Calculated properties

Calculations on PtZnGa (P42/mmc, no. 131) with DFT-r2SCAN yield a volume per atom of 17.2 A^3/atom. With r²SCAN+rVV10, we obtain for NiI2Br2 (C2/m, no. 12) a maximum local moment m_max of 1.50 μB, a spontaneous magnetization of 0.00 T and a lowest energy among non-FM spin configurations, referenced to FM of -10 meV per magnetic atom. Calculations on RbLu2NbO6 (C2/m, no. 12) with DFT-HSE06 yield a magnetic moment of 0.00 Bohr magnetons per atom. Calculations on Sr2MnAlO5 (Pnma, no. 62) with r²SCAN+U yield a density of 4.75 g/cc and a ΔE vs. competing phases of 3 meV per atom. Calculations on La4Te3I (C2/m, no. 12) with DFT-r2SCAN yield an enthalpy of formation of -1.66 eV/atom. Calculations on TaCo2Be (Fm-3m, no. 225) with DFT-r2SCAN yield a volume per atom of 11.8 A^3/atom. Calculations on CsNaO (R-3m, no. 166) with r²SCAN+rVV10 yield a magnetic moment of 0.00 Bohr magnetons per atom. With DFT-r2SCAN, we obtain for NiTa3S6 (Cm) a volume per atom of 17.4 A^3/atom. Calculations on rhombohedral LaFeO3 (R-3c) (element: Fe) with PBEsol+U+V yield a mean Hubbard parameter U from linear-response calculations of 6.20 eV, a metal–ligand Hubbard ⟨V⟩ (LR) of 0.95 eV and a PBEsol+U+V d-orbital weight at the VBM of 12 %. With r²SCAN+U+rVV10, we obtain for K3Mo2Cl9 (R3, no. 146) a volume per atom of 26.3 A^3/atom. Experimentally, K3Mo2Cl9 (P63/m) has a volume of 25.91 Å³/atom (diffraction). With DFT-PBE, we obtain for Na2CrF4 (P21/c, no. 14) an enthalpy of formation of -2.53 eV/atom. Calculations on SrGd2Se4 (Fd-3m, no. 227) with DFT-r2SCAN yield a calculated band gap of 2.54 eV. With DFT-r2SCAN, we obtain for TiMn2GaN (P4/mmm, no. 123) a volume per atom of 13.0 A^3/atom. Calculations on Ti3O5 (Cmc21) with r²SCAN+U yield a volume per atom of 11.8 A^3/atom. Experiment gives Ti3O5 (Cmcm) a volume of 10.77 Å³/atom (diffraction). Calculations on (C7H13N)(CBr4) (R3m) with r²SCAN+D4 yield a magnetic moment of 0.00 Bohr magnetons per atom. With r²SCAN+rVV10, we obtain for Rb2Te (P-1, no. 2) a magnetic moment of 0.00 Bohr magnetons per atom.